DFT results

Ti2Hf3Nb2C7 in Imm2, no. 44, at 20 GPa
functional: rSCAN
theoretical band gap: 0.00 eV

PbCrO4 in P21/c, no. 14
functional: PBE+U
lattice constant a: 6.907 Å
lattice constant b: 7.597 Å
lattice constant c: 8.853 Å
β of the conventional cell: 126.6 °
experiment: b = 7.434 Å (290 K, time-of-flight neutron powder diffraction, on the paper's own axes)